In<sub>5</sub>GaAs<sub>5</sub>Sb (#156) was studied in GGA-PBEsol, where its lowest zone-center optical phonon frequency (negative if imaginary) equals 24.48 cm^-1. Within optB88-vdW, Zr<sub>3</sub>Si<sub>3</sub>N<sub>8</sub> (#44) (remark: doubtful: it includes the strain energy of another functional's geometry) is found to have an E<sub>form</sub> of -1.16 eV atom⁻¹. Within HSE06@PBE, MgZnSiO<sub>4</sub> (#74) is found to have a calculated VBM–CBM gap of 5.21 eV. Within PBE0@PBE, CsLuF<sub>4</sub> (#166) (lattice parameters set to RbLuF<sub>4</sub> values) is found to have a calculated E<sub>g</sub> (direct) of 10.76 eV. Within MACE-MPA-0 (machine-learned potential), Ba2Sn2O5S (Pmmm) is found to have an E<sub>form</sub> of -1.95 eV atom⁻¹. Within PET-MAD-S 1.6 (machine-learned potential), BaAlSi (#187) is found to have an elastic constant C<sub>44</sub> of 36.56 GPa, a Hill-averaged Poisson ratio of 0.205, a longitudinal sound velocity v<sub>l</sub> (polycrystalline) of 5.345 km s⁻¹, a transverse elastic wave velocity in the polycrystal of 3.254 km s⁻¹ and a Debye temperature (elastic) of 353.8 K. Within PW91, full-Heusler TiFe<sub>2</sub>Sn ((001)-plane biaxial strain: -1.5%, cell clamped out of plane) (remark: doubtful) is found to have a DOS within ~0.2 eV of E<sub>F</sub> of 0.108 states/eV per atom. Within mBJ, Pb3Ti2SnO9 (Cm) is found to have an electron band mass of 1.23 mₑ. Within r²SCAN, a nanosheet of Al<sub>2</sub>TeSe is found to have a mean in-plane stiffness (2D Young's modulus) of 67.78 N/m. CuAlTe<sub>2</sub> (#38) was studied in rev-vdW-DF2, where its volume per atom equals 25.2 Å³/atom. Within GGA-PBEsol, hexagonal Gd<sub>2</sub>O<sub>3</sub> is found to have a calculated VBM–CBM gap of 2.98 eV. In experiments on Gd2O3 (Ia-3), the band gap is 5.6 eV. cubic perovskite LaScO<sub>3</sub> was studied in rev-vdW-DF2, where its calculated VBM–CBM gap equals 2.84 eV. In experiments on LaScO3 (Pnma), the band gap is 6.0 eV (onset of optical conductivity). AlB6N4P3 (Cm) was studied in PET-MAD-S 1.6 (machine-learned potential) (remark: doubtful: it relaxed to a cell whose proportions differ from the given one's by over 8%), where its G<sub>VRH</sub> equals 108.8 GPa, its Young's modulus E in the Hill approximation equals 250.6 GPa, its Hill-averaged Poisson ratio equals 0.151, its longitudinal sound velocity v<sub>l</sub> (polycrystalline) equals 9.304 km s⁻¹, its transverse elastic wave velocity in the polycrystal equals 5.964 km s⁻¹ and its Debye temperature (elastic) equals 926.4 K. Within GGA-PBE, K<sub>2</sub>TaNbS<sub>6</sub> (#225) is found to have a volume per atom of 23.1 Å³/atom. Within PET-OMat-S (machine-learned potential), Fe<sub>2</sub>Co<sub>3</sub>MnNi<sub>2</sub> (#47) is found to have an incompressibility of 125 GPa. GaCrP (#189) (uniaxial ε_[1-100] = +1.6%, ε<sub>⊥</sub> = 0) was studied in GGA-PBE, where its DOS within ~0.2 eV of E<sub>F</sub> equals 0.710 states/eV per atom, its spin polarisation near the Fermi level equals -1.42 % and its highest spin magnetic moment among all atomic sites equals 1.118 μ_B. PtNi<sub>4</sub>CuAl<sub>6</sub> (#6) (uniaxial ε_[010] = +1.5%, ε<sub>⊥</sub> = 0) was studied in GGA-PBEsol, where its DOS within ~0.4 eV of E<sub>F</sub> equals 0.330 states/eV per atom, its strain-induced change in total energy equals 1.750 meV per atom and its uniaxial stress σ (positive in tension) equals 2.977 GPa. Within revTPSS, GeSnC (#156) (remark: doubtful: it includes the strain energy of another functional's geometry) is found to have an E<sub>form</sub> of 1.41 eV atom⁻¹. FeO (#119) (at 4.5 GPa) was studied in LDA (remark: doubtful), where its DOS within ~0.4 eV of E<sub>F</sub> equals 1.015 states/eV per atom and its highest spin magnetic moment among all atomic sites equals 1.892 μ_B. Experiment gives FeO (Fm-3m) an ordered moment of 4.03 μB (for Fe, for the composition Fe₀.₉₉O, at 8 K, by neutron diffraction, on a powder). NbTi2O6 (P-3m1) was studied in MACE-MPA-0 (machine-learned potential), where its volume per atom equals 10.0 Å³/atom. Within GGA-PBEsol, CuIn<sub>2</sub>Sn<sub>2</sub> (#15) (ε_[010] = -1.5%, uniaxial) (remark: doubtful) is found to have a uniaxial stress σ (positive in tension) of -1.544 GPa. In3GaTe2Se2 (P3m1) (-4.5% uniaxial strain along [1-100], other dimensions held) was studied in r2SCAN+rVV10, where its lowest zone-center optical phonon frequency (negative if imaginary) equals 16.34 cm^-1. gray As (#166) was studied in PBE+D3(BJ), where its volume per atom equals 20.9 Å³/atom. As measured, it has a volume of 21.30 Å³/atom (4 K, diffraction). CdHgTe<sub>2</sub> (#123) was studied in GGA-PBEsol, where its incompressibility equals 58 GPa.